Calculated properties

Q: What does PET-OMAD-S+D3(BJ) (machine-learned potential) give for gurimite (Ba3V2O8)?
A: The volume is 15 Å³/atom.
In experiments on it, the volume is 15.70 Å³/atom (diffraction).

Task: estimate the r²SCAN result for monoclinic Rb4Hg2O (C2/m).
Answer: volume 39 Å³/atom

Task: estimate the SCAN+rVV10 result for orthorhombic ordered Hf0.5Zr0.5TiAs (Cmcm).
Answer: volume 17 Å³/atom

Task: estimate the PBEsol result for KLi2As (R-3m).
Answer: volume 23 Å³/atom

Task: estimate the MACE-MPA-0 (machine-learned potential) result for Ag2Cu5 (R-3m).
Answer: volume 14 Å³/atom

Task: estimate the vdW-DF3-opt1 result for tetragonal Sc5Ir4In (P4/mmm).
Answer: volume 18 Å³/atom

Q: What does PBEsol give for HfZr2Ru3Co3Al3 (Imm2)?
A: The volume is 14 Å³/atom.

Task: estimate the r²SCAN result for orthorhombic BaAl2S2Se2 (Cccm).
Answer: volume 28 Å³/atom

Task: estimate the r2SCAN+rVV10 result for monoclinic FeBi2F8 (C2/m).
Answer: volume 14 Å³/atom

Q: What does PET-OMAD-S (machine-learned potential) give for orthorhombic In4NPAs2 (Pmm2)?
A: The volume is 24 Å³/atom.

Q: What does r2SCAN+D3(BJ) give for orthorhombic ordered Mg0.2Zn0.8O (Immm)?
A: The volume is 10 Å³/atom.

Q: What does HSE06 give for triclinic Al4B2N2AsP3 (P1)?
A: The volume is 14 Å³/atom.

Q: What does PET-OMat-S (machine-learned potential) give for monoclinic TaNb6Mo2 (C2/m)?
A: The volume is 18 Å³/atom.

Q: What does HSE06 give for Li3AlGa2S6 (Cm)?
A: The volume is 18 Å³/atom.

Q: What does PBEsol give for monoclinic Ta8HfVB12 (C2/m)?
A: The volume is 10 Å³/atom.

Task: estimate the B1WC result for orthorhombic ordered Mg0.25Zn0.75Se0.5Te0.5 (Cmm2).
Answer: volume 26 Å³/atom

Q: What does PBEsol give for USiS (P4/nmm)?
A: The volume is 18 Å³/atom.
Experiment gives it a volume of 19.59 Å³/atom (diffraction).

Q: What does r²SCAN give for orthorhombic ordered Ba3Al0.5In1.5O6 (Amm2)?
A: The volume is 17 Å³/atom.

Q: What does r²SCAN give for orthorhombic CrPt5 (Cmmm)?
A: The volume is 15 Å³/atom.

Task: estimate the r²SCAN result for monoclinic In3Al3GaP2As5 (Cm).
Answer: volume 24 Å³/atom

Q: What does PET-OMAD-S (machine-learned potential) give for chalcopyrite ZnSiP2 (I-42d)?
A: The volume is 19 Å³/atom.

Q: What does TPSS give for rhombohedral RbTlI2 (R-3m)?
A: The volume is 49 Å³/atom.

Task: estimate the PBEsol result for SrZnSi (P-6m2).
Answer: volume 23 Å³/atom

Task: estimate the r2SCAN+rVV10 result for tetragonal Pd2Al (I4/mmm).
Answer: volume 14 Å³/atom